W | DFT-r2SCAN | volume: 16 Å³/atom [experimental value: volume 15.85 Å³/atom (298 K, diffraction)]
WMoGe₂Si₂ (C2/m), -1.5% biaxial strain in the (010) plane | DFT-PBEsol | maximum first-shell bond length around molybdenum: 2.649 angstrom | strain component in the direction normal to (010): 0.846 %
calcium indium tantalum oxide Ca₂InTaO₆ (I4/m), on the lattice of Sr2InTaO6 | HSE06@PBE | calculated E_g^dir: 5.540 eV
CaIn2Si2 (P4mm), +2% biaxial strain in the (001) plane | AM05 | volume: 28 Å³/atom
CaPbTi2O6 (P4/mmm), at 2 GPa | DFT (LDA) | calculated E_g^dir: 2.072 eV
cesium palladium iodide Cs₂PdI₆ (I4/mmm), -1% biaxial strain in the (001) plane | DFT-PBEsol (remark: without LO-TO splitting) | maximum zone-center phonon frequency (no LO-TO splitting): 213 cm^-1
Zr2TiSiO8 (Cmmm) | SevenNet-l3i5 (machine-learned potential) | volume: 11 Å³/atom
hafnium zirconium niobium oxide Hf₂ZrNbO₈ (P4̄m2), +1% biaxial strain in the (110) plane, other dimensions held | DFT-PBEsol | energy relative to the unstrained structure: 2.716 meV atom⁻¹ | average in-plane stress (tensile positive): 4.483 GPa
ordered PbS₀.₇₅Se₀.₂₅ (Cmmm) | PBEsol0 | calculated energy band gap: 1.5 eV
FePd2PtNi4 (P4mm) | DFT-r2SCAN | net magnetic moment μ: 0.9 μB per atom
hcp Ti, +1% uniaxial strain along [1-100] | DFT-r2SCAN | near-Fermi-level density of states (DOS, window half-width ≈ 0.2 eV): 0.913 states/eV per atom | energy relative to the unstrained structure: 0.754 meV atom⁻¹ | axial stress under uniaxial loading (tensile positive): 1.414 GPa
Sr6N2BiAs (Fm-3m) | PET-OMAD-S (machine-learned potential) | bulk modulus K: 42 GPa
NiAs-type CrTe | DFT (LDA) (remark: doubtful) | average electron speed at the Fermi level: 3.445 10⁵ m/s
vanadium platinum telluride VPtTe₄ (P2/m) | PBE+D3(BJ) | a-axis length: 5.637 angstrom | cell parameter along the b axis: 3.838 angstrom | lattice parameter c: 6.849 angstrom | ρ_calc: 8.477 g/cm^3 | mean NN distance: 2.694 angstrom | angle between the a and c axes of the conventional cell: 90.74 degrees
Ir | DFT-r2SCAN | bulk modulus K: 378 GPa [experimental value: bulk modulus 355 GPa (fcc, 300 K)]
SnHfS₂Se₂ (P2/m) | r2SCAN+rVV10 | lowest optical-branch frequency at the BZ center (negative for an imaginary mode): 46.78 cm^-1